{"formula": "monoclinic Al5As4GaP2", "sg": "Cm, monoclinic", "xc": "GFN1-xTB (tight binding)", "polycrystalline longitudinal elastic wave velocity vl [km s⁻¹]": 5.511, "transverse elastic wave velocity in the polycrystal [km s⁻¹]": 2.968, "elastic-constant Debye temperature TD [K]": 353.4}
{"formula": "monoclinic S7SeV2W2", "sg": "Pm, monoclinic", "xc": "PBE+D3(BJ)", "density of electronic states g(E) within roughly 0.4 eV on either side of the Fermi level [states/eV per atom]": 0.449}
{"formula": "orthorhombic NbSi4Ti3", "sg": "Pmmm, orthorhombic", "xc": "PBE", "density of electronic states g(E) within roughly 0.4 eV on either side of the Fermi level [states/eV per atom]": 0.573}
{"formula": "hexagonal CaMg2O12S3", "sg": "P6_3/m, hexagonal", "case": "Mg-site Li, site fraction 1/4", "xc": "TPSS", "remark": "doubtful: it includes the strain energy of another functional's geometry", "energy of substitution [eV]": 3.91}
{"formula": "rhombohedral MnS", "sg": "R-3m, rhombohedral", "xc": "r2SCAN+rVV10", "computed largest gap near EF [eV]": 1.690, "computed energy separation between the highest filled and lowest empty states [eV]": 1.690}
{"formula": "hexagonal B2Re(10-10) surface", "case": "d_slab = 7.5 Å", "xc": "PBEsol", "surface energy [J/m2]": 3.56}
{"formula": "monoclinic PSi", "sg": "C2/m, monoclinic", "case": "two-dimensional crystal, 1 monolayer", "xc": "LDA", "computed minimum direct energy gap [eV]": 1.815, "lab value": "bulk PSi (Cmc21): band gap = 1.71 eV"}
{"formula": "2H-SnS2", "sg": "P-3m1", "case": "Al substituting for Sn, under -1.6% of biaxial strain in the (0001) plane, 1 in 18", "xc": "vdW-DF-C09", "remark": "doubtful: it includes the strain energy of another functional's geometry", "energy of substitution [eV]": -0.86}